| compound | symmetry | system | functional | remark | result | experiment |
|---|---|---|---|---|---|---|
| Ac3Ni4Rh2B6C3 | I4/mmm | - | PBEsol | - | total magnetic moment per atom 0.00 μB per atom | - |
| tetragonal Cs2K2Mg3F10 | I4/mmm, #139 | - | r2SCAN | - | total magnetic moment per atom 0.00 μB per atom | - |
| monoclinic ordered CsIn0.75Al0.25Te2 | Cc, #9 | - | r2SCAN+rVV10 | - | shear modulus G 7 GPa; E 18 GPa | - |
| rhombohedral ScAl | R-3m, #166 | neutral V_{Sc}, Sc-rich | r2SCAN | - | energy of formation 1.64 eV | - |
| tetragonal LiBaMgGaSiN4 | I41/a, #88 | - | TASK | - | calculated energy difference ΔE_g between the smallest direct and fundamental band gaps in TASK 0.09 eV | - |
| alpha-germanium(II) telluride | - | - | rev-vdW-DF2 | - | V/N 27.6 Å^3/atom | GeTe (Fm-3m): volume 26.81 Å³/atom (diffraction) |
| triclinic MoSn15Ge31Si16N | P1, #1 | - | r2SCAN | - | mass density 4.96 g/cm^3; ΔE vs. competing phases 139 meV/atom; atomization energy per atom 3.89 eV atom⁻¹; Fermi-level density of states 0.11 per eV per atom | - |
| orthorhombic RhMoO4 | Cmmm, #65 | - | r2SCAN+U | - | calculated E_g 0.00 eV | - |
| hexagonal Ti8Ga5N4 | P-6m2, #187 | - | PBEsol | - | total magnetic moment per atom 0.00 μB per atom | - |
| rhombohedral Na2H3IO6 | R3, #146 | - | r2SCAN+rVV10 | - | V/N 10.3 Å^3/atom | - |
| Co4PtB3 | I4/mcm | (102) surface | r2SCAN | - | workfunction 4.91 eV | - |
| rhombohedral NaAc3CdO6 | R-3c, #167 | elements: metals | r2SCAN | - | lowest antisite pair formation energy 0.39 eV | - |
| hexagonal ordered Cd0.75Zn0.25 | P63/mmc, #194 | - | r2SCAN+rVV10 | - | total magnetic moment per atom 0.00 μB per atom | - |
| orthorhombic Y5RhSn4 | Cmcm, #63 | - | r2SCAN | - | mass density 6.39 g/cm^3; ΔE vs. competing phases 74 meV/atom; atomization energy per atom 4.74 eV atom⁻¹; Fermi-level density of states 0.64 per eV per atom | - |
| monoclinic AgHg2AlO4 | P2/c, #13 | - | PBEsol | - | calculated E_g 0.67 eV | - |
| monoclinic TiV2O7 (10-1) surface | C2/c, #15 | - | r2SCAN+U+rVV10 | - | surface energy 0.71 J/m² | - |
| hexagonal Fe6GeSb3 | P63/m, #176 | - | r2SCAN | - | shear modulus G 24 GPa; E 66 GPa | - |
| triclinic Zn12Sn5Si7N24 (101) surface | P1, #1 | - | r2SCAN+rVV10 | - | surface energy 2.14 J/m² | - |
| monoclinic MgSn2Se5 | P2/c, #13 | Ag_{i} | r2SCAN+rVV10 | - | difference in total cell magnetic moment (with minus without one interstitial Ag atom) 0.00 Bohr magnetons | - |
| rhombohedral LuScC | R3, #146 | - | r2SCAN | - | B_0 85 GPa | - |
| trigonal Sc6Nb12C17 | P-31m, #162 | - | r2SCAN | - | V/N 12.0 Å^3/atom | - |
| KMg4P3 | Cmcm | - | r2SCAN | - | mass density 2.11 g/cm^3; ΔE vs. competing phases -11 meV/atom; atomization energy per atom 3.06 eV atom⁻¹ | - |
| orthorhombic YAl3C3 | Pnma, #62 | - | r2SCAN+rVV10 | - | V/N 12.5 Å^3/atom | - |
| monoclinic CsY30N30 | C2/m, #12 | - | r2SCAN+rVV10 | - | V/N 15.1 Å^3/atom | - |
| orthorhombic Sn2GeO6 | Pbcn, #60 | - | HSE06 | - | calculated minimum vertical gap between the valence and conduction bands 3.24 eV; calculated E_g (with SOC) 3.24 eV | - |
| triclinic Hf10SnO21 | P-1, #2 | - | r2SCAN | - | V/N 12.1 Å^3/atom | - |
| tetragonal BaZr2CAs2 | P4/mmm, #123 | - | r2SCAN | - | V/N 22.9 Å^3/atom | - |
| CaMg7O8 | Fm-3m | - | r2SCAN | - | V/N 9.9 Å^3/atom | - |
| orthorhombic Ca2ScAlO5 | Ima2, #46 | - | HSE06 | - | calculated E_g 5.18 eV | - |
| monoclinic InGaTiO5 | P21/c, #14 | - | r2SCAN+rVV10 | - | total magnetic moment per atom 0.00 μB per atom | - |
| tetragonal Ag4PbCd2SnS8 | P-4, #81 | - | HSE06 | - | calculated E_g 0.89 eV | - |
| triclinic YSc22MoSe24S24 | P1, #1 | - | r2SCAN | the magnetic order is undecided | total magnetic moment per atom 0.04 μB per atom | - |